DFT results

Crystal & Space group & System & Theory & Remark & Result & lab value \\
\hline
indium orthoniobate & P2/c & (010) surface plane & the study of adsorption in HSE06 (starting from r2SCAN's structures) & - & HSE06 adsorption energy of H 0.31 eV & - \\
CsCuO & Cmcm & - & r²SCAN & - & density ρ 4.50 g/cc; energy relative to the most stable decomposition products -57 meV per atom; cohesion energy 3.54 eV atom⁻¹ & - \\
SrCrF4 & I4/mcm & - & HSE06 & - & cell volume per atom 14.8 Å^3/atom & volume 14.64 Å³/atom (diffraction) \\
BNT & R3 & - & HSE06 & - & calculated electronic band gap 4.17 eV & Bi0.5Na0.5TiO3 (rhombohedral perovskite, R3c): band gap 3.3 eV \\
FeCo$_6$Al$_5$ & Cmmm & (010) surface plane & r²SCAN & - & work function 4.80 eV & - \\
Pb$_7$Bi$_4$Se$_{13}$ & C2/m & - & r²SCAN & - & net magnetic moment μ 0.00 μ_B/atom & - \\
Sr$_2$GeSe$_4$ & P2$_1$/m & - & HSE06 & - & calculated min. direct gap 2.30 eV; calculated band gap including spin-orbit coupling 2.20 eV & Sr2GeSe4 (Ama2): band gap 2.0 eV (optical) \\
BaZn2Sn2 & I4/mmm & (103) surface & r²SCAN & on (103), C next to Ba and Sn, H to Sn & r2SCAN dissociative adsorption energy of CH$_4$ (adjacent fragments) 1.15 eV & - \\
Ti$_2$Mo$_2$C$_3$ & C2/m & - & LDA & - & shear modulus 170 GPa; Young's modulus of elasticity 418 GPa & - \\
Ge$_2$SiSe$_6$ & C2/c & gallium at the germanium position (GaGe) & the study of a defect (r2SCAN+rVV10, against HSE06's band edges, with one trapped carrier's self-interaction removed) & - & defect formation enthalpy at mid-gap E$_F$ under the growth conditions most favourable to the defect 0.12 eV & - \\
K2NaGaP2 & Ibam & - & the study of doping limits (r2SCAN+rVV10, against HSE06's band edges) & - & n-type Fermi-level pinning position below the conduction band edge 0.36 eV; p-type dopability limit above the valence band edge 0.07 eV; lower of the n-type and p-type doping limits 0.07 eV & - \\
BiSb$_2$Te$_3$ & P-3m1 & - & rev-vdW-DF2 & - & density ρ 6.95 g/cc; energy relative to the most stable decomposition products 2 meV per atom; total DOS at the Fermi energy 0.02 per eV per atom & - \\
BaHf(BO$_3$)$_2$ & R-3c & - & PBEsol & - & bulk modulus 99 GPa & - \\
Rh$_2$In$_5$ & C2/m & (001) surface plane & RPA, on RPBE's structures & - & OH adsorption energy (RPA) -0.16 eV; E$_{ads}$(O) from the RPA 0.37 eV; adsorption energy difference (O minus OH) in the random phase approximation 0.53 eV & - \\
Ta$_3$O$_6$N & Cm & (010) surface plane, against: GaAs & band alignment (HSE06, as a correction to r2SCAN+rVV10) & a learned potential puts a cut that couldn't be used 0.17 J/m² lower & conduction-band discontinuity with respect to GaAs (HSE06 hybrid functional, lowest-energy surface) -0.46 eV; HSE06 hole injection barrier from GaAs at the lowest-energy surface 2.19 eV; HSE06 min(CBO, VBO) vs. GaAs -0.46 eV & - \\
skippenite (Bi2TeSe2) & R-3m & - & vdW-DF-cx & - & density ρ 7.76 g/cc; energy relative to the most stable decomposition products 36 meV per atom & density 7.94 g/cm³ (skippenite, calculated from X-ray cell) \\
Ag$_2$WSe$_4$ & I-42m & - & r²SCAN & - & clamped-ion permittivity ε$_∞$ computed with the r2SCAN functional 6.93 & - \\
CdGa$_4$Sb$_4$S & I-4 & - & r²SCAN & - & E$_f$ -0.24 eV atom⁻¹ & - \\
Hf$_3$SnO$_8$ & P2 & - & r²SCAN & - & static ε$_r$ 18.6 & Hf3SnO8 (alloy, Pbcn): static permittivity 13 (dielectric measurement) \\
ZrCu7Al5 & Imm2 & - & r2SCAN, from the Fermi surface & - & average unscreened plasma frequency 4.49 eV & - \\
Pd4Ag3 & R-3m & (0001) surface, slab: large & RPBE & - & oxygen adsorption energy calculated with the RPBE functional 1.41 eV & - \\
Fe$_2$Co$_5$ & C2/m & (401) surface plane & r²SCAN & - & surface energy γ 2.55 J/m^2 & - \\
lithium aluminum ditelluride & I-42d & (110) surface plane & r²SCAN & - & ionization potential (IP) 5.96 eV & - \\
CaZn$_2$ & P6$_3$/mmc & - & r²SCAN & - & density ρ 4.87 g/cc; energy relative to the most stable decomposition products 21 meV per atom; cohesion energy 1.97 eV atom⁻¹; total DOS at the Fermi energy 0.43 per eV per atom & - \\
chromium gallium carbide MAX phase & - & (10-12) surface plane & PBEsol & - & work function 4.24 eV & - \\
BiAsSe$_3$ & Pnma & (210) surface plane, against: water & band alignment in G0W0 (on r2SCAN's bands) & - & ionization energy (G0W0) 5.64 eV; depth of the G0W0 quasiparticle conduction band edge below the vacuum level 4.74 eV; height of the G0W0 conduction band minimum above the proton reduction level at pH 7 -0.71 eV; G0W0 driving force for oxygen evolution at pH 7 0.38 eV; min(HER margin, OER margin) at pH = 7 (G0W0, lowest-energy facet) -0.71 eV & - \\
Rb3Se5 & P1 & - & HSE06 & - & calculated min. direct gap 1.73 eV & - \\
EuLu$_2$O$_4$ & Pnma & (001) surface plane & r²SCAN & - & surface energy γ 1.07 J/m^2 & - \\
CsAg & Pm-3m & (110) surface plane & the study of adsorption in HSE06 (starting from r2SCAN's structures) & at this coverage & E$_{ads}$ of COOH (HSE06) -0.62 eV & - \\
InAsTe$_3$ & R3m & (01-18) surface plane & r2SCAN+rVV10 & - & surface energy γ 0.33 J/m^2 & - \\
CoBe$_3$ & Immm & - & r²SCAN & - & shear modulus 145 GPa; Young's modulus of elasticity 340 GPa & - \\
CeNiZn$_4$ & P-6m2 & - & r²SCAN & - & bulk modulus 93 GPa & - \\